Computed values

## Na2GeHfSe4 (P2/m, monoclinic)
r2SCAN results
length of lattice vector a: 6.952 angstrom
b: 3.941 angstrom
unit-cell edge length c: 7.153 angstrom

## AuGa5Te8 (C2), Sb substituting for Te (site 2 of 4), 1 in 16
r2SCAN results
substitution energy E_sub: 1.03 eV

## BaPdAgZn (R3m, rhombohedral), (11-20)-oriented surface, thickness t = 9.0 Å
rev-vdW-DF2 results
remark: doubtful
DOS near E_F (about ±0.2 eV): 0.406 states/eV per atom

## Mn4Fe4Co (I4/mmm, tetragonal)
r2SCAN results
calculated energy band gap: 0.00 eV

## AgCuF6 (R-3, rhombohedral), (11-20)-oriented surface, thickness t = 13.1 Å
PBEsol results
average nearest-neighbor distance: 1.862 angstrom
slab thickness d between the centres of the outermost atoms: 13.07 angstrom
separation of the closest pair of atoms: 1.728 angstrom

## Cs2HfF4Cl2 (C2/m), neutral Cl vacancy, 36-atom cell
evGW0@r2SCAN results
calculated largest spacing between adjacent energy levels near the Fermi level: 4.699 eV
calculated energy gap between occupied and unoccupied states: 3.643 eV

## TiMo (Pm-3m, cubic)
AM05 results
cell volume per atom: 15.2 Å^3/atom

## Ti3Co2Cu (P-3m1, trigonal)
PBEsol results
transverse sound velocity v_t of the polycrystalline aggregate: 2.620 km/s
Debye temperature (elastic): 373.5 K

## Ti8MoSi3C3 (Cmcm, orthorhombic), well-separated dopants
optPBE-vdW results
DOS near E_F (about ±0.4 eV): 0.584 states/eV per atom

## SrZnC2O6 (R-3, rhombohedral)
PBEsol results
mean clamped-ion dielectric constant: 3.055
long-wavelength index of refraction (isotropic average): 1.748

## Mg12AuIn3 (P4/mmm, tetragonal), Tl substituting for In (site 1 of 2), on 1 of 6 sublattice sites
HSE06 results
DOS near E_F (about ±0.4 eV): 0.382 states/eV per atom

## langasite-type Ba3Fe3Si2NbO14
MVS results
remark: not the ground state
maximum site-projected spin moment: 4.082 Bohr magnetons
measured: ordered moment = 4.04 μB (for Fe, 1.5 K, neutron powder diffraction)

## Ta3B2 (P4/mbm)
optB88-vdW results
DOS near E_F (about ±0.4 eV): 0.291 states/eV per atom

## NbMo5Pt2 (P-4m2, tetragonal), Pd substituting for Pt, on 1 of 8 sublattice sites
r2SCAN results
length of lattice vector a: 5.009 angstrom
unit-cell edge length c: 5.024 angstrom
avg. dopant–NN distance (12 neighbors): 2.799 angstrom
ΔV_atom/V_atom: -0.084 %

## Sr4RhAg (C2/c, monoclinic)
PBEsol results
Debye temperature (elastic): 154.8 K

## Sc2As (P4/nmm, tetragonal), (001)-oriented surface, thickness t = 7.4 Å
vdW-DF-cx results
E_vac − E_F: 2.68 eV

## Ba4RhO6 (I4/mmm, tetragonal), neutral vacancy on the O sublattice (next to 1 Rh), 33 atoms per supercell
PBEsol results
DOS near E_F (about ±0.4 eV): 0.253 states/eV per atom

## NpNi2Si2 (I4/mmm), neutral Si vacancy, 40-atom cell, from the pure elements
PBEsol results
remark: doubtful
E_form: 3.13 eV

## TiMnGaC (P-6m2, hexagonal), neutral vacancy on the Mn sublattice, 32 atoms per supercell
r2SCAN results
mean radial displacement of the defect's first coordination shell (positive outward): 0.089 angstrom
largest displacement of a host atom: 0.120 angstrom

## Sr3Rh4Zn2 (C2/m, monoclinic)
rev-vdW-DF2 results
DOS near E_F (about ±0.2 eV): 0.873 states/eV per atom

## orthorhombic SiS2 (Ibam), Ir substituting for Si, 1 in 16
PBEsol+SOC results
net spin magnetic moment per cell: 1 Bohr magnetons
maximum site-projected spin moment: 0.461 Bohr magnetons
largest orbital moment magnitude on any atom: 0.659 Bohr magnetons

## L21 MnRh2Al, Cr substituting for Mn, on 1 of 8 sublattice sites
PBEsol+DMFT results
maximum dynamically screened moment of a d shell in the paramagnetic state: 3.854 Bohr magnetons
maximum instantaneous local moment of a d shell: 3.979 Bohr magnetons

## BaMgAsF, (100)-oriented slab, thickness t ≈ 11 Å (ordered-cell indices), Sb substitution at the outermost As sites
HSE06 results
ionisation energy: 3.77 eV

## AuAgCu2 (Pmmm)
PBEsol results
DOS near E_F (about ±0.4 eV): 0.275 states/eV per atom